{"formula": "Mn5Sb3O14", "sg": "P31m", "xc": "r2SCAN", "magnetic moment [μB/atom]": 0.73}
{"formula": "YNi₉In₂", "sg": "P4/mbm", "xc": "PBE", "magnetic moment [μB/atom]": 0.12}
{"formula": "potassium hexafluoromolybdate(III)", "sg": "Fm3̄m", "case": "pressure: 10 GPa", "xc": "PBEsol", "magnetic moment [μB/atom]": 0.30}
{"formula": "Sr2RuSnO6", "sg": "I4/m", "case": "+4.5% uniaxial strain along [110], other dimensions held", "xc": "PBEsol", "magnetic moment [μB/atom]": 0.20}
{"formula": "FeAu₂SiS₄", "case": "atomically thin sheet", "xc": "PBE", "magnetic moment [μB/atom]": 0.50}
{"formula": "Mn₃Sn", "sg": "P6₃/mmc", "case": "(0001) in-plane biaxial strain of +1.6%", "xc": "PBE", "magnetic moment [μB/atom]": 1.26}
{"formula": "RuCoPtAg", "sg": "Pmmm", "case": "pressure: 4.5 GPa", "xc": "LDA (VWN)", "magnetic moment [μB/atom]": 0.60}
{"formula": "MnPtF₄", "sg": "I4/mcm", "xc": "r2SCAN", "magnetic moment [μB/atom]": 0.00}
{"formula": "Y2MnSe4", "sg": "P3m1", "case": "at 1.5 GPa", "xc": "MS2", "magnetic moment [μB/atom]": 0.71}
{"formula": "Li₂Mn₃GaO₈", "sg": "R3̄m", "case": "under +1.5% shear between [112̄0] and [0001]", "xc": "PBEsol", "magnetic moment [μB/atom]": 0.57}
{"formula": "Fe₄PtNi₂", "sg": "R3̄m", "case": "with the lattice vectors of Fe₄CoNi₂", "xc": "WC", "magnetic moment [μB/atom]": 1.78}
{"formula": "MnFeSe₂", "sg": "P3̄m1", "case": "uniaxially strained by -0.8% along [0001]", "xc": "optB88-vdW", "magnetic moment [μB/atom]": 1.24}
{"formula": "Mn2ZnAl", "sg": "P4/mmm", "case": "+1.6% uniaxial strain along [001], other dimensions held", "xc": "PBE", "magnetic moment [μB/atom]": 1.28}
{"formula": "Ni₃Fe", "sg": "R3̄m", "xc": "vdW-DF", "magnetic moment [μB/atom]": 1.07, "experiment": "Ni3Fe (Cu3Au type, Pm-3m): saturation moment per atom 1.2 μB (0 K, ordered state)"}
{"formula": "Fe2CoPt5Ni2", "sg": "P4mm", "xc": "PBE", "magnetic moment [μB/atom]": 1.08}
{"formula": "MnFe2Au", "sg": "Pmm2", "xc": "r2SCAN", "remark": "not the ground state", "magnetic moment [μB/atom]": 2.38}
{"formula": "RuFe₂Pd", "sg": "P4/mmm", "case": "(100) in-plane biaxial strain of -0.75%", "xc": "PBEsol", "remark": "not the ground state", "magnetic moment [μB/atom]": 1.68}
{"formula": "ZnMnTe₂", "sg": "C2/m", "xc": "LDA", "magnetic moment [μB/atom]": 0.00}
{"formula": "CrFePt2Cd2", "sg": "R3m", "xc": "r2SCAN", "remark": "not the ground state", "magnetic moment [μB/atom]": 1.28}
{"formula": "FeCoPdNi", "sg": "Pmmm", "xc": "LDA", "magnetic moment [μB/atom]": 1.35, "experiment": "Fe0.25Co0.25Ni0.25Pd0.25 (alloy, Fm-3m): saturation moment per atom 1.458 μB (50 K, isothermal magnetization curve)"}
{"formula": "SrCu₂B₂O₆", "sg": "I4/mcm", "case": "+3% (100) biaxial strain, out-of-plane dimension fixed", "xc": "RPBE+U", "remark": "not the ground state; doubtful", "magnetic moment [μB/atom]": 0.18}
{"formula": "MnPtNi₆", "sg": "Pmm2", "case": "with the lattice vectors of MnCoNi₆", "xc": "LDA", "magnetic moment [μB/atom]": 0.81}
{"formula": "orthorhombic iron monoselenide", "sg": "Cmme", "case": "(001) in-plane biaxial strain of -1.5%", "xc": "LDA", "magnetic moment [μB/atom]": 0.00}
{"formula": "LaFe₇O₁₂", "sg": "Im3̄", "xc": "PBE+U", "magnetic moment [μB/atom]": 0.25}
{"formula": "Na₂VO₃F", "sg": "Pnma", "xc": "PBE+U", "magnetic moment [μB/atom]": 0.00}
{"formula": "dhcp cobalt metal", "sg": "P6₃/mmc", "xc": "MS2", "magnetic moment [μB/atom]": 1.73, "experiment": "Co (phase not stated): saturation moment per atom 1.72 μB (saturation moment)"}
{"formula": "Sr₂NiMoSe₆", "sg": "Fm3̄m", "xc": "LDA", "magnetic moment [μB/atom]": 0.08}
{"formula": "NiAs-type manganese monoantimonide", "sg": "P6₃/mmc", "xc": "LDA", "remark": "not the ground state", "magnetic moment [μB/atom]": 0.00, "experiment": "saturation moment per atom 1.75 μB (NiAs type, extrapolated to 0 K)"}
{"formula": "Pb3SnRu2O9", "sg": "P4/mmm", "case": "+0.5% biaxial strain in the (110) plane", "xc": "PBE", "magnetic moment [μB/atom]": 0.25}
{"formula": "RhCo", "sg": "Fd3̄m", "xc": "r2SCAN", "magnetic moment [μB/atom]": 1.23}
{"formula": "HfVSSe₃", "sg": "P3m1", "xc": "rev-vdW-DF2", "magnetic moment [μB/atom]": 0.17}
{"formula": "LiPbCrF₆", "sg": "P3̄1c", "xc": "PBE+U", "magnetic moment [μB/atom]": 0.33}